DFT results

crystal & space group & case & theory & remark & result & experimental value \\
\hline
chalcopyrite GaLiTe$_2$ & - & - & r2SCAN & - & theoretical band gap 2.0 eV & band gap = 2.31 eV (chalcopyrite) \\
NbV & Pm-3m & - & PET-OMAD-S (machine-learned potential) & - & volume 15 Å³ per atom & - \\
Al$_2$As$_2$GaSb & I-4m2 & - & PBEsol & - & lowest optical phonon at the zone centre (negative if imaginary) 63.78 cm⁻¹ & - \\
wurtzite CSi & - & +0.8% biaxial strain in the (0001) plane & PET-OMat-S (machine-learned potential) & - & energy relative to the unstrained cell 2.401 meV/atom; mean in-plane stress, positive in tension 4.506 GPa & - \\
rock-salt ILi & - & +2% uniaxial strain along [001], other dimensions held & PBEsol & - & lowest optical phonon at the zone centre (negative if imaginary) 121.6 cm⁻¹ & - \\
D022 Al$_3$Ti & - & - & PBE & - & volume 16 Å³ per atom & - \\
WNb & Pm-3m & on the lattice of WMo & PBEsol & - & phonon-limited resistivity at 300 K 3 μΩ cm & - \\
AlBa$_2$O$_6$Ta & Fm-3m & - & LDA & doubtful & hole mass (harmonic mean over directions) 1.121 m_e & - \\
Ti2MoCN2 & I4/mmm, no. 139 & - & PBEsol & - & density 6.670 g/cm³; mean distance to the nearest neighbour 2.109 Å; lattice constant a 3.005 Å; lattice constant c 12.78 Å; mean distance from the Mo site to its 6 nearest neighbours 2.141 Å & - \\
CuGaS2 & R-3m & - & r2SCAN & - & hole mass (harmonic mean over directions) 0.634 m_e & CuGaS2 (chalcopyrite, I-42d): hole mass = 0.69 m_e \\
fluorite-type Al$_2$Cu & - & - & PET-OMAD-S (machine-learned potential) & - & shear modulus (Hill average) 53.57 GPa; Young's modulus (Hill average) 136.1 GPa; elastic constant C11 159.1 GPa; elastic constant C12 68.90 GPa; elastic constant C44 60.08 GPa; Poisson's ratio (Hill average) 0.271 & Al2Cu (I4/mcm): shear modulus = 41.4 GPa (4.2 K, ultrasonic pulse-echo), Young's modulus = 110 GPa, Poisson's ratio = 0.34 (4.2 K, ultrasonic pulse-echo) \\
BiCl$_6$Cs$_2$Na & Fm-3m & - & PBEsol & - & formation energy -1.7 eV per atom & - \\
Mo$_3$Ta & P4/mmm & - & PBEsol & - & formation energy -0.1 eV per atom & - \\
2H-SZn & - & - & PBEsol & - & volume 19 Å³ per atom & volume = 19.81 Å³/atom (diffraction) \\
rock-salt OSr & Fm-3m & at 6 GPa & PET-OMAD-S (machine-learned potential) & - & shear modulus (Hill average) 63.50 GPa; Young's modulus (Hill average) 162.2 GPa; elastic constant C11 240.2 GPa; elastic constant C12 62.21 GPa; elastic constant C44 50.51 GPa; Poisson's ratio (Hill average) 0.278 & OSr (Fm-3m) at ambient pressure: shear modulus = 60.7 GPa (240 K, Hill average of single-crystal elastic constants), C44 = 56 GPa (single crystal, single-crystal ultrasonics); OSr (NaCl type, Fm-3m) at ambient pressure: C11 = 173 GPa (single crystal, 298 K); OSr (cubic, Fm-3m) at ambient pressure: Young's modulus = 143 GPa (polycrystal, 293 K), Poisson's ratio = 0.21 (polycrystal, 293 K); OSr (rock salt, Fm-3m) at ambient pressure: C12 = 43.5 GPa (single crystal) \\
C$_2$SiTi & P-4m2 & - & WC & - & theoretical smallest direct gap 0.372 eV & - \\
CCaN$_2$ & R-3m & - & r2SCAN & without LO-TO splitting & highest zone-center phonon 2102 cm⁻¹ & highest zone-centre phonon = 2031 cm⁻¹ (powder, IR absorption) \\
beta-AgI & - & - & r2SCAN & without LO-TO splitting & highest zone-center phonon 116 cm⁻¹ & AgI (P63mc): highest zone-centre phonon = 112 cm⁻¹ (nanostructure, Raman scattering) \\
SSr & Fm-3m & on the lattice of CaS & revPBE & - & hole mass (harmonic mean over directions) 0.495 m_e & - \\
AsIn$_2$P & I-42d & - & PET-OMAD-S (machine-learned potential) & - & formation energy -0.2 eV per atom & - \\
CsCl-type AgCd & - & at 1.5 GPa & PBEsol & - & volume 18 Å³ per atom & AgCd (Pm-3m) at ambient pressure: volume = 18.46 Å³/atom (diffraction) \\
Cd$_2$HgS$_3$ & P3m1 & on the lattice of HgZn2S3 & WC & - & hole mass (harmonic mean over directions) 0.192 m_e & - \\
KTaO3 & Pm-3m & -4.5% uniaxial strain along [001], other dimensions held & GLLB-SC & - & theoretical band gap 4.5 eV & unstrained KTaO3 (perovskite, Pm-3m): band gap = 3.5 eV (approximate) \\
Na2HgO2 & I4/mmm & -1.5% biaxial strain in the (001) plane & PBEsol & - & elastic constant C33 172.6 GPa; elastic constant C44 13.49 GPa; energy relative to the unstrained cell 2.118 meV/atom; mean in-plane stress, positive in tension -1.453 GPa; Poisson's ratio (Hill average) 0.296; longitudinal speed of sound in a polycrystal 3.747 km/s & - \\